A neutral Ti vacancy defect in TiHf2C2N (P3m1) (24 atoms per supercell) was studied in hybrid DFT (HSE06), where its DOS within ~0.4 eV of EF equals 0.159 states/eV per atom. A neutral W-on-Ni antisite defect (site 2 of 2) in WPtNi2 (I-4m2) (36 atoms per supercell) was studied in hybrid DFT (HSE06), where its DOS within ~0.4 eV of EF equals 0.483 states/eV per atom. A neutral Ag vacancy defect in Sc4RuAg (P4/mmm) (24 atoms per supercell) was studied in hybrid DFT (HSE06), where its DOS within ~0.4 eV of EF equals 0.610 states/eV per atom. Within MVS, SrMg2Ag2Sn2 (R-3m) is found to have a DOS within ~0.4 eV of EF of 0.222 states/eV per atom. A neutral Sn vacancy defect in ZnSn4 (C2/c) (30 atoms per supercell) was studied in hybrid DFT (HSE06), where its DOS within ~0.4 eV of EF equals 0.408 states/eV per atom. Within rVV10, a Li atom occupying a Ti lattice site in ZrTiTe4 (P2/m) (1 in every 4 substituted) is found to have a DOS within ~0.4 eV of EF of 0.460 states/eV per atom. Within HISS, Au7CuIn2Sb2 (C2/m) is found to have a DOS within ~0.4 eV of EF of 0.301 states/eV per atom. Within DFT (PBEsol), a Mg atom occupying a Ga lattice site (site 1 of 4) in Ga4PSb3 (R3m) (1 in every 16 substituted) is found to have a DOS within ~0.4 eV of EF of 0.138 states/eV per atom. Within DFT (LDA), Fe3Ge (Pm-3m) is found to have a DOS within ~0.4 eV of EF of 1.109 states/eV per atom, a spin polarization ratio near the Fermi energy of -49.05 % and a maximum atom-resolved spin moment of 1.927 Bohr magnetons. Measurements on Fe3Ge (Pm-3m) find an ordered moment of 2.2 μB (for Fe, magnetization and Mossbauer spectroscopy). Sb substituting for Sn in GeSiCSn (Pmc21) (1 in 8) was studied in hybrid DFT (HSE06), where its DOS within ~0.4 eV of EF equals 0.098 states/eV per atom. Lu substituting for Y in Y2ScGa2 (P4/mbm) (1 in 12) was studied in DFT (r2SCAN), where its DOS within ~0.4 eV of EF equals 0.868 states/eV per atom. PdAu2In3Sn (P-1) was studied in DFT (PBEsol), where its DOS within ~0.4 eV of EF equals 0.357 states/eV per atom. Within DFT (PBEsol), Mn substituting for W in WP2 (Cmc21) (1 in 12) is found to have a DOS within ~0.4 eV of EF of 0.206 states/eV per atom, a spin polarization ratio near the Fermi energy of 7.66 %, a total magnetic moment per cell of 0.754 Bohr magnetons and a maximum atom-resolved spin moment of 0.786 Bohr magnetons. Within DFT (r2SCAN), Zr substituting for Ca (next to 8 In, 3 Pt and 2 Sn) in Ca2Pt2In3Sn (Cm) (1 in 8) is found to have a DOS within ~0.4 eV of EF of 0.349 states/eV per atom. A neutral Zn vacancy defect in Ca2LaZn2Ga2 (R-3m) (28 atoms per supercell) was studied in DFT (PBEsol), where its DOS within ~0.4 eV of EF equals 0.632 states/eV per atom. A neutral Au-on-Sn antisite defect in AuSn2Sb (R-3m) (28 atoms per supercell) was studied in EV93, where its DOS within ~0.4 eV of EF equals 0.472 states/eV per atom.